crystal, symmetry, system, experimental value, method, remark, result
calcium rhodium vanadium oxide (Ca2RhVO6), P2_1/c, -, -, r2SCAN+U, -, "electronic permittivity 11.31; lowest optical vibration 115 cm⁻¹; highest vibration at Γ, with the longitudinal shift 745 cm⁻¹; largest principal refractive index 3.42; largest principal Born charge of V 10.76 e"
AlGe2Si2As, Pmn2_1, temperature: 300, -, GGA-PBEsol, -, lattice thermal conductivity along c at 300 K by the Boltzmann equation in PBEsol 49.58 W/(m K)
RbCrTiV2O8, Cm, -, -, r²SCAN, -, calculated band gap 0.53 eV
Li2In2AlGe2As, Imm2, -, -, r²SCAN, -, density 4.71 g/cm³; energy above competing phases 51 meV/atom; cohesive energy 3.12 eV/atom
AlP3N6, Ia-3, -, -, r²SCAN, -, electronic permittivity by r2SCAN 6.50
LaInSe2, Fd-3m, -, -, r2SCAN+rVV10, -, magnetic moment 0.00 μB per atom
KNbSi2O7, P4bm, (001) face, -, r²SCAN, may be polar, surface energy 0.76 J/m²
AlNb3O6, P6322, -, -, "r2SCAN, of the electrons alone, at long wavelengths", -, birefringence 1.383; refractive index 2.978
2H-niobium diselenide, -, -, volume 21.44 Å³/atom (diffraction), r²SCAN, -, volume 23.5 Å³ per atom
InGeSiP, Pmm2, -, -, r2SCAN+rVV10, -, static dielectric constant 13.4
titanium vanadium molybdenum carbide (Ti2VMoC4), P6_3/mmc, (20-21) face, -, r²SCAN, -, surface energy 2.66 J/m²
Be2PoTe, P3m1, temperature: 300, -, r2SCAN+rVV10, -, lattice thermal conductivity in its best direction at 300 K by the Boltzmann equation in r2SCAN 43.66 W/(m K); mean lattice thermal conductivity with one isotope of each element at 300 K by the Boltzmann equation in r2SCAN 47.52 W/(m K); share of the heat-carrying phonons' scattering that is by four-phonon collisions at 300 K by the Boltzmann equation in r2SCAN 9.5 %; free path beyond which half of the heat is carried at 300 K by the Boltzmann equation in r2SCAN 127.1 nm; lattice thermal conductivity along a at 300 K by the Boltzmann equation in r2SCAN 43.66 W/(m K); lattice thermal conductivity along b at 300 K by the Boltzmann equation in r2SCAN 43.66 W/(m K)